In experiments on Na2S2O7 (P-1), the formation enthalpy is -1925.1 kJ/mol (298 K). We ran r2SCAN on Na2S2O7 [C2] and found that its enthalpy of formation is -1.70 eV/atom.

When magnesium metaborate (MgB₂O₄) [Pc] is calculated with r2SCAN+U, the enthalpy of formation is -2.78 eV/atom.

Measurements on Y2Cu2O5 (Pna21) find a formation enthalpy of -2210 kJ/mol (powder, 298.15 K). When Y₂Cu₂O₅ [I4₁/amd] is calculated with r2SCAN, the enthalpy of formation is -2.22 eV/atom.

We ran HSE06 on CsSnICl2 [P4/mbm] and found that its enthalpy of formation is -1.33 eV/atom.

We ran PBE on Cs3Cr2Br3Cl6 [R3m] and found that its enthalpy of formation is -1.49 eV/atom.

We ran r2SCAN on double perovskite NaLa₂TaO₆ and found that its enthalpy of formation is -3.35 eV/atom.

We ran r2SCAN on KCuZrTe₃ [Cmcm] and found that its enthalpy of formation is -0.96 eV/atom.

We ran r2SCAN on ordered Cs₀.₅Na₀.₅Cu₃S₂ [Cmcm] and found that its enthalpy of formation is -0.54 eV/atom.

We ran r2SCAN on V₃Zn₅Al₄ [I4/mmm] and found that its enthalpy of formation is -0.21 eV/atom.

When Mg4S3Br2 [P-3m1] is calculated with r2SCAN+rVV10, the enthalpy of formation is -1.70 eV/atom.

We ran r2SCAN on KAuTe₂ [Pmmm] and found that its enthalpy of formation is -0.56 eV/atom.

We ran HSE06 on Cs₃ScSiS₅ [C2/m] and found that its enthalpy of formation is -1.45 eV/atom.